Measurements on SiO2 (P212121) find a = 7.09, b = 7.22, c = 7.3 Å (diffraction, on the paper's own axes). With DFT (PBEsol), we obtain for orthorhombic silica (P212121, No. 19) a lattice constant a of 7.016 Å, a lattice constant b of 7.115 Å and a lattice constant c of 7.115 Å.
With r2SCAN meta-GGA, we obtain for hexagonal InOY3 (P63/mmc, No. 194) a lattice constant a of 6.804 Å and a lattice constant c of 5.564 Å.